Task: estimate the PET-OMat-S (machine-learned potential) result for Mn3Si (Pm-3m).
Answer: volume 11.7 Å³ per atom
When Mn3Si (Fm-3m) is measured, the volume is 11.71 Å³/atom (diffraction).

Q: What does DFT-PBEsol give for ordered Ge0.5Si0.5O2 (Cmmm) (-1.2% uniaxial strain along [100])?
A: The volume is 8.5 Å³ per atom.

Task: estimate the DFT-PBEsol result for MgIn2GeO6 (P-6m2).
Answer: volume 11.9 Å³ per atom

Task: estimate the DFT-PBE result for RuIr3Si8 (C2/m).
Answer: volume 15.5 Å³ per atom

Q: What does GFN1-xTB (tight binding) give for ordered Ga0.5Al0.25In0.25As0.75Sb0.25 (Pmm2) (-4.5% biaxial strain in the (010) plane)?
A: The volume is 23.6 Å³ per atom.

Task: estimate the DFT-PBE result for GdNi (Cmcm) (-3.6% uniaxial strain along [001]).
Answer: volume 20.6 Å³ per atom
In experiments on unstrained GdNi (Cmcm), the volume is 20.66 Å³/atom (diffraction).

Task: estimate the PET-OMat-S (machine-learned potential) result for ordered Mg0.25Zn0.75O (Pc).
Answer: volume 12.4 Å³ per atom

Q: What does DFT-PBE give for hcp Nb (P63/mmc)?
A: The volume is 18.6 Å³ per atom.
Measurements on Nb (Im-3m) find a volume of 18.56 Å³/atom (diffraction).

Q: What does rigid-ion Morse (force field) give for MgZnO2 (P-4m2) (+2% biaxial strain in the (001) plane)?
A: The volume is 11.9 Å³ per atom.

Q: What does MACE-MPA-0 (machine-learned potential) give for Co2PtCu4 (R3m) (-1.2% biaxial strain in the (0001) plane)?
A: The volume is 12.3 Å³ per atom.

Q: What does DFT-PBE give for 24R-SiC (+1.2% biaxial strain in the (0001) plane)?
A: The volume is 10.7 Å³ per atom.
In the lab, unstrained SiC (24-layer polytype, R3m) shows a volume of 10.37 Å³/atom (diffraction).

Task: estimate the SevenNet-l3i5 (machine-learned potential) result for KSn4P3O12 (R3c) (+2.4% biaxial strain in the (0001) plane) (remark: doubtful: this method may have relaxed the cell to another structure than the given one).
Answer: volume 19.2 Å³ per atom
In experiments on unstrained KSn4P3O12 (R3c), the volume is 16.74 Å³/atom (293 K, diffraction).

Q: What does DFT-PBE give for ordered Sn1.5GeSi0.5N4 (Pm) (+1.5% uniaxial strain along [100])?
A: The volume is 14.3 Å³ per atom.

Task: estimate the PET-OMAD-S (machine-learned potential) result for PbZnTe2 (R-3m).
Answer: volume 27.5 Å³ per atom

Q: What does PET-OMAD-S+D3(BJ) (machine-learned potential) give for ordered AlP0.5Sb0.5 (P3m1) (-0.5% uniaxial strain along [11-20])?
A: The volume is 23.7 Å³ per atom.

Task: estimate the DFT (LDA) result for ordered Ta0.25Nb0.75N (P-6m2) (+1% biaxial strain in the (10-10) plane).
Answer: volume 10.5 Å³ per atom

Q: What does MACE-MPA-0 (machine-learned potential) give for Pb3N2P2 (Pm) (remark: doubtful: it relaxed to a cell whose proportions differ from the given one's by over 8%)?
A: The volume is 23.1 Å³ per atom.

Q: What does WC give for SrSi2 (P-3m1)?
A: The volume is 23.1 Å³ per atom.
In experiments on SrSi2 (P4132), the volume is 23.26 Å³/atom (diffraction).

Task: estimate the EAM (force field) result for Ti2TaMo3 (Cmmm) (-2% biaxial strain in the (001) plane).
Answer: volume 16.2 Å³ per atom

Task: estimate the MACE-MPA-0 (machine-learned potential) result for ScGaAlN3 (I4mm).
Answer: volume 10.1 Å³ per atom

Task: estimate the DFT-PBEsol result for CdZnAsCl (R3m) (at 2 GPa).
Answer: volume 24.0 Å³ per atom

Q: What does DFT-PBEsol give for CdZn2O3 (Imm2)?
A: The volume is 13.0 Å³ per atom.

Q: What does PET-MAD-S 1.6 (machine-learned potential) give for LaPd2As2 (I4/mmm) (+1.5% biaxial strain in the (001) plane)?
A: The volume is 19.8 Å³ per atom.

Q: What does PET-OMat-S+D3(BJ) (machine-learned potential) give for SnZr3SSe7 (P3m1)?
A: The volume is 24.4 Å³ per atom.